DFT results

* LaIn3(111) (Pm-3m, No. 221), 11.1 Å thick film: PBE theoretical bandgap 0.00 eV [measured: bulk LaIn3 (Pm-3m): band gap = 0 eV (a metal, no gap)]
* Ti3CN2 (P-3m1, No. 164), nitrogen-site boron, dopant: B, 5.56%: PBE average DOS within approximately ±0.4 eV of the Fermi level 0.350 states/eV per atom
* TaVC (P3m1, No. 156): PW91+U average DOS within approximately ±0.4 eV of the Fermi level 0.436 states/eV per atom
* Nb2AsP(010) (Imm2, No. 44), 8.5 Å thick film: RPBE (remark: doubtful: it includes the strain energy of another functional's geometry) γ_surf 2.30 J m⁻²
* tin monoxide (SnO) (Pmn21, No. 31), nanosheet, number of layers: 1: r2SCAN+D3(BJ) mean distance to the closest neighbouring atom 2.118 angstrom, thickness between the outermost atoms 2.644 angstrom, lattice constant a 3.332 angstrom, lattice parameter b 4.011 angstrom
* HfSiC2(11-20) (R3m, No. 160), 4.9 Å thick film: PBE electron affinity χ 3.63 eV
* nickel monoaluminide (NiAl), film with its surfaces parallel to the (001) planes, film thickness ~10 Å, plane indexed on the ordered lattice, Sn replacing the outermost Al atoms: r²SCAN work function 4.24 eV
* 2H-WSSe, nanosheet, 2L: LDA (remark: doubtful) valence band maximum below the vacuum level 5.92 eV